Calculated properties

| Compound | Space group | System | observed | Functional | Remark | Electron affinity [eV] |
|---|---|---|---|---|---|---|
| fluorite strontium fluoride(110) surface | - | slab thickness = 10.0 Å | - | HSE06@PBE | - | 0.7 |
| beta-potassium bismuth sulfide(11-20) surface | - | slab thickness = 12.3 Å | - | LAK | - | 2.2 |
| CdBiS2Br(100) surface | C2/m | slab thickness = 13.3 Å | - | PBE | - | 4.3 |
| lonsdaleite (carbon) | - | (10-11) facet, 8.7 Å layer with hydrogen surface passivation | - | PBE | - | 0.8 |
| CrSiS3 | - | sheet | - | WC | not the ground state | 5.0 |
| HfSSe | P-3m1 | 2D sheet, N = 4 layers | - | LDA | - | 5.4 |
| hafnia (HfO2) | P4_2/nmc | (100) facet, slab thickness = 7.1 Å | HfO2 (phase not stated): electron affinity 2.7 eV | HSE06@PBE | - | 1.4 |
| indium antimonide (InSb) | - | film, in (110) orientation,, ~9 Å thick, outermost Sb replaced by As | - | PBE | - | 4.2 |
| MnSb2F12 | - | tin substituting for antimony (Sn_Sb) in a sheet, 25% Sn doping | - | r2SCAN | doubtful | 9.0 |
| HfSe2 | P63/mmc | sheet, 3 layers | - | PBE+D3(BJ) | - | 5.6 |
| beta-lead(II) oxide | Pbcm | 2D sheet, N = 2 layers | - | r2SCAN+rVV10 | - | 2.2 |
| SnSi2Ge3(100) surface | Pmn2_1 | 4.1 Å layer with hydrogen surface passivation | - | PBE | - | 3.1 |
| wurtzite indium phosphide(11-20) surface | P6_3mc | slab thickness = 10.4 Å | InP (F-43m): electron affinity 4.38 eV (p-type) | vdW-DF-cx | - | 4.1 |
| titanium dioxide (TiO2) | - | film, in (001) orientation,, ~9 Å thick, outermost O replaced by Se | - | TPSS | - | 5.0 |
| Hg2Zn2Se2TeS | R3m | (11-20) surface, 10.7 Å film | - | PBE | - | 4.6 |
| ZrSnS4 | P2/m | sheet, 3 layers | - | HSE06 | - | 6.2 |
| LuAP (LuAlO3) | R3c | (11-20) facet, slab thickness = 7.9 Å | - | PBE+D4 | - | 2.5 |
| Mo2S3Te | Cm | 2D sheet, N = 2 layers | - | PBE+D3(BJ) | doubtful | 5.3 |
| MgZn3O4(010) surface | Cm | slab thickness = 4.9 Å | - | PBEsol | - | 3.9 |
| CuInSSe(11-20) surface | P3m1 | slab thickness = 4.0 Å | - | MS2 | - | 3.9 |
| byströmite (magnesium antimonate) | - | (100) facet, slab thickness = 9.5 Å | - | LDA | - | 6.7 |
| 2H-tungsten disulfide | - | 2D sheet, thickness 1 layer | WS2 (R3m): electron affinity 3.62 eV (film, 1 layer, inverse photoemission with UPS) | r2SCAN+rVV10 | - | 4.0 |
| InAlAsSb | P3m1 | (11-20) surface, 10.8 Å film | - | HSE06 | - | 3.8 |
| Ga2AlSb3 | Imm2 | (010) surface, 19.5 Å film | - | PBE | - | 3.9 |
| cadmium iodide (CdI2) | - | gallium substituting for cadmium (Ga_Cd) in a sheet, 1-in-12 replacement | - | PBE | - | 5.2 |
| low quartz (silica) | - | (0001) facet, slab thickness = 9.1 Å | SiO2 (amorphous): electron affinity 0.9 eV (300 K, approximate) | LAK | - | 4.5 |
| Al3P2As(010) surface | Imm2 | slab thickness = 11.8 Å | - | WC | - | 4.5 |
| W2S3Se | P2/m | 2D sheet, N = 2 layers | - | LDA | - | 3.9 |
| copper indium oxide (CuInO2) | R3m | (11-20) facet, slab thickness = 3.5 Å | - | PBEsol | - | 4.5 |
| Si2CGe(100) surface | Pmn2_1 | slab thickness = 8.6 Å | - | LDA | - | 4.6 |
| TlPbI3 | Cmcm | (110) surface, 4.4 Å film | - | PBEsol | - | 4.4 |
| hexagonal germania(0001) surface | - | slab thickness = 7.6 Å | - | r2SCAN+D3(BJ) | - | 5.4 |